r2SCAN+rVV10 run on Ni2IrLa2 (space group Immm, orthorhombic) finished: electronic DOS in a window of about ±0.2 eV centered on the Fermi energy = 0.836 states/eV per atom
DFT (PBEsol) run on InAgMg2Se4 (space group Cm, monoclinic) finished: V/N = 27 Å³/atom
G0W0+BSE run on CaSbO2Cl (space group P21/m), -1% biaxial strain in the (001) plane finished: binding energy of the lowest Q = 0 exciton = 0.790 eV, lowest optically allowed excitonic transition energy = 5.254 eV, index of refraction n at a wavelength of 589 nm accounting for electron-hole attraction = 2.039
rMS-RPBEl run on ZnCuAuPd (space group Pmmm, orthorhombic) finished: V/N = 14 Å³/atom
DFT (r2SCAN) run on YIn2GaO6 (space group P-6m2) (remark: doubtful) finished: hole eff. mass (directional harmonic avg.) = 1.905 m_0
DFT (r2SCAN) run on wolframite-type WZnO4, under uniaxial strain of -1% in the [010] direction finished: calculated band gap Eg = 3.3 eV
SG4 run on GaPdZr (space group P-6m2, hexagonal) finished: V/N = 17 Å³/atom
DFT (r2SCAN) run on Tl2SiCl6 (space group Fm-3m, cubic) finished: formation energy = -1.3 eV atom⁻¹
TASK run on InAg2BSe4 (space group I-4, tetragonal) finished: hole eff. mass (directional harmonic avg.) = 0.728 m_0
DFT (PBEsol) run on GaAlBi2 (space group I-42d) (remark: without LO-TO splitting) finished: highest-frequency Γ mode without LO–TO splitting = 282 1/cm
DFT (PBEsol) run on WZr2C2 (space group R3m, rhombohedral) finished: lowest zone-centre optic mode frequency (negative when imaginary) = 100.8 1/cm
vdW-DF run on La2ScSnN (space group P4/mmm), on the lattice of La2YSnN finished: electronic DOS in a window of about ±0.2 eV centered on the Fermi energy = 1.032 states/eV per atom
DFT (PBEsol) run on IrLu (space group P63/mmc, hexagonal), under uniaxial strain of +2.4% in the [0001] direction finished: V/N = 21 Å³/atom [measured: unstrained IrLu (Pm-3m): volume = 18.50 Å³/atom (diffraction)]
M06-2X run on Zn3SSe2 (space group P3m1, trigonal) finished: calculated direct gap Eg,dir = 5.363 eV
Stillinger-Weber (force field) run on Cd5S3Se2 (space group I-4m2, tetragonal), under uniaxial strain of +2% in the [001] direction (remark: without LO-TO splitting) finished: highest-frequency Γ mode without LO–TO splitting = 371 1/cm
DFT (r2SCAN) run on FeB (space group Cmcm, orthorhombic), under biaxial strain of -1.2% in the (001) plane finished: unit-cell edge length a = 2.871 Å, unit cell dimension b = 7.503 Å, unit-cell edge length c = 2.943 Å, density = 6.984 g/cm3, average nearest-neighbour interatomic distance = 1.960 Å, smallest first-neighbour distance of iron = 2.140 Å [measured: FeB (Cmcm): a = 2.951, b = 7.564, c = 2.953 Å (powder, X-ray diffraction, on the paper's own axes); unstrained FeB (Pnma): density = 6.71 g/cm³ (X-ray density)]
PBE0 run on GaIn3P3Sb (space group R3m, rhombohedral), under uniaxial strain of +3% in the [1-100] direction finished: V/N = 27 Å³/atom
DFT (PBEsol) run on Pd3W (space group P63/mmc, hexagonal) finished: V/N = 15 Å³/atom
PET-OMat-S (machine-learned potential) run on ZnPt3Ag2 (space group P4/mmm, tetragonal) finished: formation energy = -0.2 eV atom⁻¹
SCAN+rVV10 run on SiSeH2 (space group Cm, monoclinic) (remark: doubtful: it relaxed to a cell whose proportions differ from the given one's by over 8%) finished: V/N = 20 Å³/atom
r2SCAN+D3(BJ)+SOC run on Y3As2 (space group R-3m, rhombohedral) finished: V/N = 28 Å³/atom
hybrid DFT (HSE06) run on Ru5Ga (space group Cmmm) (remark: without LO-TO splitting) finished: highest-frequency Γ mode without LO–TO splitting = 259 1/cm
hybrid DFT (HSE06) run on Ga3InBAs5 (space group R3m, rhombohedral) (remark: doubtful: it includes the strain energy of another functional's geometry) finished: formation energy = -0.2 eV atom⁻¹
hybrid DFT (HSE06) run on Ga2In3P3As2 (space group Imm2, orthorhombic) finished: calculated band gap Eg = 1.2 eV
DFT (r2SCAN) run on ZnHg2Be2S5 (space group I-4m2, tetragonal), under uniaxial strain of -3.6% in the [110] direction finished: average strain perpendicular to the loading direction = 1.301 %
DFT-LDA run on GaIn5As3PSb2 (space group P1, triclinic) finished: mixing enthalpy with respect to C222 In5GaP4Sb2 and C222 In5GaAs4Sb2 = 1.059 meV atom⁻¹
PET-MAD-S 1.6 (machine-learned potential) run on In2Ga3P4Sb (space group Imm2, orthorhombic) finished: V/N = 24 Å³/atom
TPSSh run on PdHfBa2O6 (space group Fm-3m, cubic) finished: calculated band gap Eg = 2.3 eV
r2SCAN-L run on InMg3 (space group P63/mmc, hexagonal) finished: V/N = 22 Å³/atom
SevenNet-0 (machine-learned potential) run on Zr4InC2S (space group P-6m2) finished: bulk modulus = 129 GPa
PET-OMat-S (machine-learned potential) run on Mn2As (space group P4/nmm, tetragonal) (remark: without LO-TO splitting) finished: highest-frequency Γ mode without LO–TO splitting = 308 1/cm
MACE-MPA-0 (machine-learned potential) run on Ti2AlO (space group P63/mmc) finished: lowest zone-centre optic mode frequency (negative when imaginary) = 102.8 1/cm